Simulation summary

MnIr3 [Cmcm, No. 63] was studied in GGA-PBEsol, where its cell parameter a equals 5.376 angstrom, its cell length b equals 9.317 angstrom, its unit-cell parameter c equals 4.262 angstrom, its volumetric mass density equals 19.65 g/cc and its nearest-neighbor distance averaged over all atoms equals 2.623 angstrom.
Within r²SCAN, La4SnSe3 [I4/mmm, No. 139] is found to have a cell parameter a of 6.243 angstrom, a unit-cell parameter c of 12.48 angstrom, a volumetric mass density of 6.220 g/cc, a nearest-neighbor distance averaged over all atoms of 3.104 angstrom, a distance from lanthanum to the closest atom in its first coordination shell of 3.076 angstrom and a maximum distance from La to its first-shell neighbors of 3.166 angstrom.
PdF2-type NiF2 [Pa-3, No. 205] (all spins aligned parallel) was studied in GGA-PBEsol, where its cell parameter a equals 4.921 angstrom, its volumetric mass density equals 5.391 g/cc and its nearest-neighbor distance averaged over all atoms equals 2.011 angstrom. As measured, NiF2 (tetragonal, P42/mnm) has a density of 4.7 g/cm³.
C29H23OP [Cc, No. 9] (P = 0.5 GPa) was studied in rVV10, where its cell parameter a equals 15.47 angstrom, its cell length b equals 9.486 angstrom, its unit-cell parameter c equals 14.91 angstrom, its volumetric mass density equals 1.333 g/cc, its nearest-neighbor distance averaged over all atoms equals 1.150 angstrom and its distance from phosphorus to the closest atom in its first coordination shell equals 1.513 angstrom. In experiments on C29H23OP (Cc), a = 15.88, b = 9.954, c = 15.133 Å (single crystal, 273 K, single-crystal X-ray diffraction, on the paper's own axes).
Mn2CoS2O4 [Cm] (-0.8% uniaxial strain along [010]) was studied in r2SCAN+rVV10, where its cell parameter a equals 15.38 angstrom, its cell length b equals 2.864 angstrom, its unit-cell parameter c equals 5.260 angstrom, its volumetric mass density equals 4.256 g/cc, its nearest-neighbor distance averaged over all atoms equals 1.972 angstrom and its distance from cobalt to the closest atom in its first coordination shell equals 1.890 angstrom.
Sb2STe2 [P2/m] was studied in r2SCAN+D3(BJ), where its cell parameter a equals 7.134 angstrom, its cell length b equals 4.157 angstrom, its unit-cell parameter c equals 10.28 angstrom, its volumetric mass density equals 5.887 g/cc, its nearest-neighbor distance averaged over all atoms equals 2.814 angstrom and its ∠(a, c) of the conventional cell equals 100.8 °.
CoNi2 [C2/m, No. 12] was studied in GGA-PBEsol, where its cell parameter a equals 7.715 angstrom, its cell length b equals 3.459 angstrom, its unit-cell parameter c equals 4.895 angstrom, its volumetric mass density equals 9.420 g/cc, its nearest-neighbor distance averaged over all atoms equals 2.426 angstrom and its ∠(a, c) of the conventional cell equals 107.9 °.
Within HSE06+D3, BrF5 [Cmc21] (remark: doubtful: two programs disagree under rev-vdW-DF2) is found to have a cell parameter a of 6.449 angstrom and a cell length b of 7.339 angstrom.
Within HSE, Rb2ZnGeSe4 [P4/nbm, No. 125] is found to have a cell parameter a of 8.360 angstrom, a unit-cell parameter c of 6.667 angstrom, a volumetric mass density of 4.453 g/cc and a nearest-neighbor distance averaged over all atoms of 2.638 angstrom.
Sc5Ag4Zn [P4/mmm, No. 123] (-1.5% uniaxial deformation along [110]) was studied in r²SCAN, where its cell parameter a equals 3.353 angstrom, its unit-cell parameter c equals 17.37 angstrom, its volumetric mass density equals 6.138 g/cc, its nearest-neighbor distance averaged over all atoms equals 2.916 angstrom, its distance from zinc to the closest atom in its first coordination shell equals 2.868 angstrom and its maximum distance from Zn to its first-shell neighbors equals 2.895 angstrom.
Within GGA-PBEsol, KAgC2N2 [R-3m, No. 166] is found to have a cell parameter a of 4.181 angstrom, a unit-cell parameter c of 27.88 angstrom, a volumetric mass density of 2.349 g/cc, a nearest-neighbor distance averaged over all atoms of 1.588 angstrom, a distance from silver to the closest atom in its first coordination shell of 2.007 angstrom and a maximum distance from Ag to its first-shell neighbors of 2.007 angstrom. Experiment gives KAgC2N2 (P-31c) a density of 2.36 g/cm³ (298 K).
Be2SnPbAs4 [I-4, No. 82] (P = 4 GPa) was studied in HSE, where its cell parameter a equals 5.536 angstrom, its unit-cell parameter c equals 11.15 angstrom, its volumetric mass density equals 6.257 g/cc, its nearest-neighbor distance averaged over all atoms equals 2.319 angstrom, its distance from beryllium to the closest atom in its first coordination shell equals 2.218 angstrom and its maximum distance from Be to its first-shell neighbors equals 2.229 angstrom.